Simulation summary

At the PET-MAD-S 1.6 (machine-learned potential) level, Pb3ZnS3Te (R3m) shows a volume of 29.1 Å³/atom.

At the DFT-PBEsol level, monoclinic Zr$_{6}$InGa$_{2}$N$_{3}$ (C2/m) shows a volume of 16.2 Å³/atom.

When Lu2O3 (I213) is measured, the volume is 13.94 Å³/atom (diffraction). According to rev-vdW-DF2, Lu2O3 (C2/m) has a volume of 13.0 Å³/atom.

According to DFT-PBEsol, hexagonal BaCd$_{2}$ (P6/mmm) has a volume of 30.5 Å³/atom.

According to DFT (LDA), cubic CoGe$_{2}$ (cobalt digermanide) (Fm-3m) has a volume of 14.2 Å³/atom.

According to r²SCAN+SOC, hexagonal SrPdAu$_{4}$ (P-6m2) has a volume of 20.5 Å³/atom.

According to DFT-r2SCAN, orthorhombic NaAgSe (Cmme) (remark: doubtful: it relaxed to a cell whose proportions differ from the given one's by over 8%) has a volume of 27.2 Å³/atom.

According to DFT-HSE06, L12 PtPd$_{3}$ (Pm-3m) (biaxial ε$_{∥}$ = -1%, (001) plane) has a volume of 14.9 Å³/atom.

According to r²SCAN-L, CuAgHgGeS3Te (P1) has a volume of 23.8 Å³/atom.

According to vdW-DF3-opt1, rhombohedral Mg$_{2}$NH (R-3m) has a volume of 11.0 Å³/atom.

According to DFT-r2SCAN, orthorhombic Au$_{3}$Ag (Pmm2) has a volume of 17.5 Å³/atom.

At the DFT (LDA) level, cubic MgHfPtZn (F-43m) shows a volume of 16.0 Å³/atom.

According to DFT-HSE06, monoclinic Y$_{6}$In$_{3}$PN$_{2}$ (C2/m) has a volume of 22.7 Å³/atom.

According to DFT-PBEsol, monoclinic BaMgPtO$_{3}$ (C2/m) has a volume of 14.5 Å³/atom.

When Ga2S3 (Cc) is measured, the volume is 21.34 Å³/atom (294 K, diffraction). According to DFT-r2SCAN, rhombohedral Ga$_{2}$S$_{3}$ (gallium(III) sulfide) (R-3c) has a volume of 18.2 Å³/atom.

According to DFT-HSE06, monoclinic InAl$_{3}$Sb$_{2}$As$_{2}$ (Cm) (biaxial ε$_{∥}$ = -0.8%, (010) plane) has a volume of 27.0 Å³/atom.